| formula | symmetry | case | functional | remark | result | experiment |
|---|---|---|---|---|---|---|
| Ca2Mg4Se3S3 | P2/c, No. 13 | SL with (m, n) = (2, 2) | HSE06 hybrid DFT | - | formation energy -1.71 eV per atom | - |
| TaNbRu2Co2Pt2 | Pmmm, No. 47 | SL with (m, n) = (2, 2) | OFR2 | - | average DOS within approximately ±0.4 eV of the Fermi level 0.760 states/eV per atom | - |
| SrLaAu4Sn4 | P4mm, No. 99 | SL with (m, n) = (1, 1) | DFT (PBEsol) | - | formation energy -0.64 eV per atom | - |
| Ba4Pt2CuAu | R3m, No. 160 | SL with (m, n) = (1, 1) | PET-OMat-S (machine-learned potential) | - | average volume per atom 39.5 Å3/atom | - |
| In3Ga3As2Sb4 | C222, No. 21 | SL with (m, n) = (1, 1) | HSE06 hybrid DFT | - | formation energy 0.03 eV per atom | - |
| CsRbBr2Cl4 | P-3m1, No. 164 | SL with (m, n) = (3, 3) | HSE06 hybrid DFT | - | crystallographic density D_x 3.195 g/cm^3; average nearest-neighbour interatomic distance 2.659 Å; length of lattice vector a 6.297 Å; lattice constant c 23.61 Å; average bond length from Rb to its 8 closest atoms 3.612 Å; average bond length from Cs to its 8 closest atoms 3.637 Å | - |
| TiTaV2Ge2 | P4mm | - | r2SCAN-L | doubtful: it includes the strain energy of another functional's geometry | formation energy -0.46 eV per atom | - |
| Y2MnRh2 | Immm, No. 71 | - | BEEF-vdW | - | net magnetic moment μ 0.81 μB/atom | - |
| Sn2Ge2SeSTe2 | Pc, No. 7 | SL with (m, n) = (2, 2) | HSE06 hybrid DFT | - | crystallographic density D_x 5.707 g/cm^3; average nearest-neighbour interatomic distance 2.768 Å; length of lattice vector a 7.647 Å; b lattice parameter 8.332 Å; lattice constant c 7.207 Å; conventional unit-cell parameter β 108.3 degrees | - |
| WRh2Co | Ama2 | - | HISS | - | average DOS within approximately ±0.4 eV of the Fermi level 0.398 states/eV per atom; spin polarization around the Fermi energy 14.33 %; maximum local spin moment 2.089 μB | - |
| CoNi4Ir7 | Cmmm | - | BEEF-vdW | - | theoretical band-gap energy 0.00 eV | - |
| Mn2Co2SiGe | P-3m1 | 2 + 2 superlattice | DFT (PBEsol) | - | net magnetic moment μ 0.88 μB/atom | - |
| Ge2HfZrO6 | Pm, No. 6 | SL with (m, n) = (1, 1) | SevenNet-l3i5 (machine-learned potential) | - | arithmetic mean of the Voigt and Reuss shear moduli 35.48 GPa; Hill Young's modulus E_H 95.55 GPa; ν (Hill average) 0.346; longitudinal wave velocity of the polycrystalline aggregate 5.132 km s⁻¹; v_t (polycrystal) 2.488 km s⁻¹; θ_D from the mean sound velocity 339.0 K | - |
| Cr4BC | P4/mbm | 2 + 2 superlattice | HSE06 hybrid DFT | - | theoretical band-gap energy 0.00 eV | - |
| GeScBiS2Te2 | Pmm2, No. 25 | SL with (m, n) = (2, 2) | r2SCAN meta-GGA | - | average volume per atom 29.3 Å3/atom | - |
| NbVC2 | Pmmn, No. 59 | SL with (m, n) = (4, 4) | DFT (PBEsol) | - | average volume per atom 9.9 Å3/atom | - |
| Rb2Pt3Se2S2 | Cmmm, No. 65 | SL with (m, n) = (2, 2) | optB88-vdW | - | electron band mass 0.78 mₑ | - |
| Mg2Zn2S2SeTe | Pmm2, No. 25 | SL with (m, n) = (1, 1) | PET-OMat-S (machine-learned potential) | - | bulk elastic modulus 51 GPa | - |
| FeCo4Pd3 | I4/mmm | - | DFT (PBEsol) | - | crystallographic density D_x 10.36 g/cm^3; average nearest-neighbour interatomic distance 2.563 Å; length of lattice vector a 3.671 Å; lattice constant c 14.53 Å; average bond length from Co to its 12 closest atoms 2.587 Å | - |
| Cu2AuGaSe2S2 | Fmm2, No. 42 | SL with (m, n) = (1, 1) | DFT (PBEsol) | - | average volume per atom 20.2 Å3/atom | - |
| V4MnCrAl2 | P-4m2 | 1 + 1 superlattice | PET-OMat-S (machine-learned potential) | - | formation energy -0.16 eV per atom | - |
| Cu3Sn | I4/mmm, No. 139 | - | HSE06 hybrid DFT | - | average volume per atom 14.5 Å3/atom | Cu3Sn (Cmcm): volume 14.27 Å³/atom (293 K, diffraction) |
| RuB2 (ruthenium diboride) | Pmmn, No. 59 | - | HSE06 hybrid DFT | - | average DOS within approximately ±0.4 eV of the Fermi level 0.137 states/eV per atom | - |
| CrNi3 | P4/mmm, No. 123 | - | LAK | doubtful: it includes the strain energy of another functional's geometry | formation energy 0.33 eV per atom | - |
| Y2Co3RuSi2Ge2 | Pmm2 | 1 + 1 superlattice | DFT (PBEsol) | - | theoretical band-gap energy 0.00 eV | - |
| TaNbCSe2 | - | sheet, two monolayers stacked with a 180° twist, selenium above niobium | DFT-LDA | doubtful | electron work function 5.28 eV | - |
| PdPtTe2 | P-6m2, No. 187 | SL with (m, n) = (2, 2) | SevenNet-l3i5 (machine-learned potential) | - | average volume per atom 22.4 Å3/atom | - |
| MnS2 (manganese disulphide) | P-3m1, No. 164 | - | LDA (VWN) | - | average DOS within approximately ±0.4 eV of the Fermi level 0.504 states/eV per atom; spin polarization around the Fermi energy -27.81 %; maximum local spin moment 2.739 μB | MnS2 (pyrite, Pa-3): ordered moment 5 μB (for Mn) |
| TiPt2S6 | R-3, No. 148 | - | rev-vdW-DF2 | - | hole effective mass (harmonic mean over directions) 0.902 mₑ | - |
| MoCr5Al2 | P-4m2 | - | LAK | - | theoretical band-gap energy 0.00 eV | - |
| TaCo4Cu | F-43m | - | MS2 | - | reflectance R at λ = 589 nm 63.26 %; 589 nm refractive index 3.578; optical constant k at λ = 589 nm 4.242; 193 nm refractive index 1.016; optical constant k at λ = 193 nm 2.287 | - |
| LaI3 (lanthanum triiodide) | P63/m, No. 176 | - | HSE06 hybrid DFT | - | theoretical band-gap energy 3.27 eV | LaI3 (Cmcm): band gap 3.3 eV |